DFT results

Calculations on AuCuSn8 in C222 with PBE yield a volume per atom of 25.5 Å3/atom. Calculations on PtIn2 in Fm-3m with PET-OMAD-S (machine-learned potential) yield a volume per atom of 21.6 Å3/atom. Experimentally, it has a volume of 21.48 Å³/atom (diffraction). With PBE+D3(BJ), we obtain for MoReS4 in Pm a volume per atom of 17.0 Å3/atom. With MACE-MPA-0 (machine-learned potential), we obtain for MgSiO3 in C2/m a volume per atom of 10.4 Å3/atom. When MgSiO3 (Pbca) is measured, the volume is 10.43 Å³/atom (diffraction). Calculations on Sc4Sb3AsSe8Te4 in R3m with r2SCAN+D3(BJ) yield a volume per atom of 26.6 Å3/atom. With PBEsol, we obtain for InGaSc2O6 in R3 a volume per atom of 11.4 Å3/atom. Calculations on Fe in Fm-3m with CHGNet 0.3.0 (machine-learned potential) yield a volume per atom of 10.7 Å3/atom. As measured, it has a volume of 11.58 Å³/atom (diffraction). Calculations on Li4Ge4TaNb3O20 in Pm with PBE yield a volume per atom of 12.6 Å3/atom. Calculations on Ga2AlPAs2 in Imm2 with PBEsol yield a volume per atom of 21.9 Å3/atom. With PBE, we obtain for cubic SrSi2 a volume per atom of 23.6 Å3/atom. As measured, it has a volume of 23.26 Å³/atom (diffraction). With PBE, we obtain for Mn3VIn2B4 in Cm (remark: doubtful) a volume per atom of 10.9 Å3/atom. Calculations on PtS2 in P-3m1 with PBE+D3(BJ) yield a volume per atom of 17.3 Å3/atom. Measurements on PtS2 (P-3m1) find a volume of 18.26 Å³/atom (diffraction). With PET-OMAD-S+D3(BJ) (machine-learned potential), we obtain for HfSSe in P2/m a volume per atom of 21.5 Å3/atom. Calculations on CoFe in R-3m with PBE yield a volume per atom of 11.3 Å3/atom. Measurements on CoFe (Pm-3m) find a volume of 11.66 Å³/atom (diffraction). With PBEsol, we obtain for C in Fd-3m a volume per atom of 5.6 Å3/atom. As measured, it has a volume of 5.67 Å³/atom (diffraction). Calculations on GaVC2 in P63mc with MACE-MPA-0 (machine-learned potential) yield a volume per atom of 12.1 Å3/atom.